Simulation summary

In2Ga2S2TeSe (space group #157); PBE+D3(BJ); volume: 26.7 Å³/atom
NbOS (space group #65), P = 6 GPa; PET-OMAD-S (machine-learned potential); volume: 14.7 Å³/atom
Ti2IrPdSi4 (space group Pm), -1.5% uniaxial strain along [010]; PET-OMat-S (machine-learned potential); volume: 14.7 Å³/atom
ordered Sn0.5Ge0.5O2 (space group #14), under biaxial strain of -0.8% in the (001) plane; PET-MAD-S 1.6 (machine-learned potential); volume: 9.7 Å³/atom
Ge3Sn (space group R3m), +1.5% uniaxial strain along [11-20]; GFN1-xTB (tight binding); volume: 26.3 Å³/atom
Cu2BiSbTe4 (space group #11); PBE+D3(BJ); volume: 28.6 Å³/atom
wurtzite SiC, P = 10 GPa; DFT (PBEsol); volume: 9.9 Å³/atom; vs observed: SiC (P63mc) at ambient pressure: volume 10.34 Å³/atom (diffraction)
tetragonal perovskite KNbO3; MS2; volume: 13.2 Å³/atom; vs observed: volume 12.98 Å³/atom (diffraction)
Ti2PbC MAX phase, under biaxial strain of -1.5% in the (0001) plane; PET-OMAD-S (machine-learned potential); volume: 14.9 Å³/atom
Ni2PdIn3 (space group #65), P = 6 GPa; DFT (PBEsol); volume: 17.1 Å³/atom
Sr2ZrNbO6 (space group #123); r2SCAN+rVV10; volume: 13.6 Å³/atom
Sr2NbTiO6 (space group P4/mmm), at 16 GPa; SevenNet-0 (machine-learned potential); volume: 12.0 Å³/atom
hexagonal TaB2; rSCAN; volume: 9.1 Å³/atom; vs observed: volume 8.93 Å³/atom (diffraction)
Sc3AlN4 (space group P4/mmm); DFT (PBE); volume: 10.9 Å³/atom
InGa3P2As2 (space group Amm2); PBE+D3(BJ); volume: 23.0 Å³/atom
wurtzite AlSb (space group #186), under biaxial strain of -1.5% in the (0001) plane; DFT-LDA; volume: 27.7 Å³/atom; vs observed: unstrained AlSb (F-43m): volume 28.86 Å³/atom (diffraction)
ordered Sc0.5In0.5N (space group #166), +2.4% [1-100] uniaxial strain; DFT (r2SCAN); volume: 12.2 Å³/atom
Ta4NbVN6 (space group #174), P = 5 GPa; DFT (r2SCAN); volume: 10.9 Å³/atom
Pd8In3Sn (space group P-6m2); CHGNet 0.3.0 (machine-learned potential); volume: 17.1 Å³/atom
RbYS2 (space group #166); RPBE; volume: 28.9 Å³/atom; vs observed: volume 26.95 Å³/atom (302 K, diffraction)
FeNiB (space group #69), +3% [001] uniaxial strain; MACE-MPA-0 (machine-learned potential); volume: 9.0 Å³/atom
B4N2AsP (space group P1), +2% uniaxial strain along [001]; DFT (PBEsol); volume: 10.2 Å³/atom
CuSnO2 (space group #99), under biaxial strain of +1.5% in the (001) plane; DFT-LDA; volume: 14.6 Å³/atom
rock-salt TiN (space group #225); DFT (PBE); volume: 9.6 Å³/atom; vs observed: volume 9.51 Å³/atom (diffraction)